Computed values

- MnP-type RhSb(001), 6.3 Å slab: DFT (LDA) mean density of states in a window of roughly ±0.2 eV centred on E_F 0.428 states/eV per atom
- RhCa2F8(001) [C2/m, No. 12], 8.5 Å slab: DFT-r2SCAN magnetization M 0.09 Bohr magnetons per atom
- LiC2HO2 [P-1]: DFT-HSE06 volume 10.0 Å³ per atom [observed: volume 9.79 Å³/atom (120 K, diffraction)]
- Sb2STe2 [P2/m, No. 10], 2D form, 3 layers thick: PET-OMAD-S+D3(BJ) (machine-learned potential) cleavage energy 0.72 J m-2
- SnI2O6F2 [P21, No. 4], v_F^{0} center (site 2 of 2), 44-atom simulation cell: SOGGA calculated largest E_g near the Fermi energy 1.717 eV, calculated energy separation between the highest filled and lowest empty states 0.169 eV [observed: undoped SnI2O6F2 (P21): band gap 4.08 eV]
- Co2PdGe2(100) [P4/mbm, No. 127], 13.6 Å slab: DFT (LDA) mean density of states in a window of roughly ±0.2 eV centred on E_F 0.750 states/eV per atom, spin polarisation in the vicinity of the Fermi level -16.44 %, largest single-site spin moment (m_max) 1.218 μ_B
- Ga2Ge2O7 [C2/m]: DFT-r2SCAN formation energy -1.86 eV/atom
- Al7GaP4As4 [Cm, No. 8]: DFT-r2SCAN calculated largest E_g near the Fermi energy 1.720 eV, calculated energy separation between the highest filled and lowest empty states 1.720 eV